Computed values

Calculations on AgAl (Pmmn) with DFT (PBEsol) yield a volume of 16 Å³/atom. As measured, AgAl (R-3m) has a volume of 17.18 Å³/atom (diffraction). Calculations on trigonal Zn3CSe (P3m1) with DFT (PBE) yield a volume of 16 Å³/atom. Calculations on monoclinic In2Al2PAs3 (Cm) (uniaxial [010] strain of -2.4%) with DFT (PBEsol) yield a volume of 24 Å³/atom. Calculations on orthorhombic MgGaAlO4 (Imma) with DFT (PBE) yield a volume of 10 Å³/atom. With DFT-LDA, we obtain for tetragonal In2AsP (P-4m2) a volume of 26 Å³/atom. With DFT (PBEsol), we obtain for trigonal InGaAlSb3 (P3m1) (uniaxial [1-100] strain of +1.5%) a volume of 31 Å³/atom. With Tersoff (force field), we obtain for 4H-Ge (P6_3/mmc) a volume of 23 Å³/atom. When Ge (Fd-3m) is measured, the volume is 22.63 Å³/atom (diffraction). Calculations on orthorhombic Ti2MoWCN (Imm2) with SevenNet-l3i5 (machine-learned potential) yield a volume of 13 Å³/atom.